First-principles data

ordered In$_{0.5}$Al$_{0.5}$N (R$\bar{3}$m, rhombohedral) / DFT (PBEsol) / volume 10.4 Å³ per atom
VW$_2$C$_2$ (Immm, orthorhombic) / HSE12s+SOC / volume 10.9 Å³ per atom
Zn$_6$S$_5$Se (Pmm2, orthorhombic) / hybrid DFT (HSE06) / volume 20.5 Å³ per atom
TaSiC$_2$ (R3m, rhombohedral) / DFT (LDA) / volume 11.9 Å³ per atom
Cu$_2$GeSe$_3$ (Cmc2$_1$, orthorhombic) / DFT (r2SCAN) / volume 21.6 Å³ per atom [measured: Cu2GeSe3 (Cc): volume = 21.48 Å³/atom (293 K, diffraction)]
NiCd (Pnma, orthorhombic) / hybrid DFT (HSE06) / volume 15.0 Å³ per atom [measured: NiCd (Fd-3m): volume = 15.39 Å³/atom (diffraction)]
ordered GaP$_{0.25}$As$_{0.25}$Sb$_{0.5}$ (Amm2, orthorhombic) / DFT (LDA) / volume 24.2 Å³ per atom
Ba$_2$Sb$_2$Se$_5$ (P2$_1$/c, monoclinic) / DFT (r2SCAN) / volume 32.9 Å³ per atom
V$_4$SnC$_2$Se (P$\bar{6}$m2, hexagonal) / LDA+U / volume 12.5 Å³ per atom
Hg3SnS2Te2 (P3m1), at 6 GPa / hybrid DFT (HSE06) / volume 28.6 Å³ per atom
GeC (P$\bar{6}$m2, hexagonal) / GFN1-xTB (tight binding) / volume 12.7 Å³ per atom
Y$_6$InSnC$_2$ (Fm$\bar{3}$m, cubic) / DFT (PBEsol) / volume 22.8 Å³ per atom
Ba$_2$Zn$_3$Si (P$\bar{6}$m2, hexagonal) / DFT (PBEsol) / volume 26.5 Å³ per atom
Rh$_2$PtCu$_3$ (Amm2, orthorhombic) / r2SCAN+SOC / volume 13.0 Å³ per atom
CaTi$_2$Ir$_2$ (I4/mmm, tetragonal), 2.5 GPa / DFT (PBEsol) / volume 18.7 Å³ per atom
TiCoGe (P$\bar{6}$2m, hexagonal), -2.4% axial strain in the [11$\bar{2}$0] direction / DFT (PBEsol) / volume 13.1 Å³ per atom